DFT results

With GGA-PBEsol, we obtain for OsRu3As8 in C2/m, #12 a bulk elastic modulus of 172 GPa.
Calculations on AlB2-type HfB2 in P6/mmm, #191 with GGA-PBEsol yield a mean atomic volume of 9.8 Å³ per atom. In the lab, it shows a volume of 9.90 Å³/atom (diffraction).
Calculations on Ta4Si3Ge in Pmmm, #47 with PET-OMat-S (machine-learned potential) yield a mean atomic volume of 16.2 Å³ per atom.
With GGA-PBEsol, we obtain for Zn2SnSiO6 in R3, #146 (under biaxial strain of +2.4% in the (0001) plane) a calculated min. direct gap of 2.079 eV.
With MACE-MPA-0 (machine-learned potential), we obtain for ZrC2 in I4_1/amd, #141 (remark: doubtful: it relaxed to a cell whose proportions differ from the given one's by over 8%) a mean atomic volume of 16.0 Å³ per atom.
Calculations on a two-dimensional (2D) nanosheet of ReTe2 (keeping the WTe2 lattice) with revPBE yield a calculated E_gap of 0.00 eV.
Calculations on B1 LaS with SevenNet-l3i5 (machine-learned potential) (remark: without LO-TO splitting) yield a highest phonon wavenumber at q = 0 (without LO–TO splitting) of 245 cm^-1.
With PET-OMat-S (machine-learned potential), we obtain for GeZrO3 in Amm2 (on the lattice of GeSnO3) a softest optical mode frequency at q = 0 (negative if unstable) of -227.6 cm^-1.
Calculations on w-BN in P63mc (-2.4% uniaxial strain along [11-20]) with GGA-PBE yield a unit cell dimension a of 2.545 Å, a unit-cell edge length c of 4.229 Å, a ρ of 3.522 g cm⁻³, a mean distance to the closest neighbouring atom of 1.546 Å, a shortest center-to-vertex distance in the N coordination polyhedron of 1.546 Å and a longest N bond length in the first coordination shell of 1.583 Å. Experiment gives unstrained BN (w-BN, P63mc) a = 2.55, c = 4.213 Å (298 K, X-ray structural analysis). Experiment gives unstrained BN (wurtzite, P63mc) a density of 3.49 g/cm³ (296 K).
Calculations on ZrWO5 in I4mm (at 1.5 GPa) with GGA-PBEsol yield a ΔV/V of -1.157 %.
With GGA-PBEsol, we obtain for CoPtNi6 in P4/mmm, #123 a formation energy per atom of -0.02 eV/atom.
With GW (G₀W₀@PBE), we obtain for MgO in Fm-3m, #225 a calculated E_gap of 6.90 eV. In the lab, MgO (Fm-3m) shows a band gap of 7.6 eV.
Calculations on SrAlGeH in P3m1, #156 with GGA-PBEsol yield a formation energy per atom of -0.54 eV/atom.
With EAM (force field), we obtain for Fe3Co4PtPd4 in Pmm2 (-1.5% biaxial strain in the (010) plane) an energy relative to the unstrained structure of 3.253 meV atom⁻¹ and a half-trace of the in-plane stress tensor (compression negative) of -2.780 GPa.
Calculations on GeSiO4 in P2_1, #4 (under biaxial strain of -1.5% in the (001) plane) with rigid-ion Morse (force field) (remark: without LO-TO splitting) yield a highest phonon wavenumber at q = 0 (without LO–TO splitting) of 1099 cm^-1.
Calculations on Si2As2O in Cmc2_1, #36 with GGA-PBEsol yield a mean atomic volume of 19.7 Å³ per atom.
With rSCAN, we obtain for AuSbAsI in P3m1, #156 (at 2 gigapascals) a mean density of states in a window of roughly ±0.4 eV centred on EF of 0.440 states/eV per atom.
With PET-OMAD-S (machine-learned potential), we obtain for Zn2Cd4Se3Te3 in P3m1, #156 a formation energy per atom of -0.46 eV/atom.
Calculations on Ba2PbSnO6 in Fm-3m with GGA-PBE (remark: doubtful) yield a G_VRH of 73.09 GPa, a Young's modulus (Voigt–Reuss–Hill average) of 180.5 GPa, an elastic modulus C11 of 218.9 GPa, an elastic modulus C12 of 60.73 GPa, an elastic modulus C44 of 69.33 GPa and a Poisson's ratio (Hill) of 0.235.
With PET-OMAD-S+D3(BJ) (machine-learned potential), we obtain for AlB3N4 in Imm2, #44 (at 2 gigapascals) a mean atomic volume of 9.0 Å³ per atom.
Calculations on RuBN2 in P-6m2, #187 with rVV10 yield a D(EF) of 0.265 states/eV per atom and a mean Fermi speed of 5.638 10⁵ m/s.
With GGA-PBEsol, we obtain for thortveitite-type In2Ge2O7 in C2/m (+1.5% biaxial strain in the (001) plane) a unit cell dimension a of 6.758 Å, a lattice constant b of 9.002 Å, a unit-cell edge length c of 4.895 Å, a ρ of 5.570 g cm⁻³, a mean distance to the closest neighbouring atom of 1.827 Å and a shortest center-to-vertex distance in the Ge coordination polyhedron of 1.737 Å. In experiments on In2Ge2O7 (C2/m), a = 6.647, b = 8.773, c = 4.918 Å (300 K, X-ray diffraction, on the paper's own axes).
With GGA-PBE, we obtain for hexagonal-diamond Ge in P63/mmc (+4.5% shear strain between [1-100] and [0001]) (remark: without LO-TO splitting) a highest phonon wavenumber at q = 0 (without LO–TO splitting) of 282 cm^-1. In experiments on unstrained Ge (4-layer polytype, P63/mmc), the highest zone-centre phonon is 299 cm⁻¹ (powder, Raman).
With PET-OMat-S (machine-learned potential), we obtain for CdMg4S4Te in R3m a mean atomic volume of 25.5 Å³ per atom.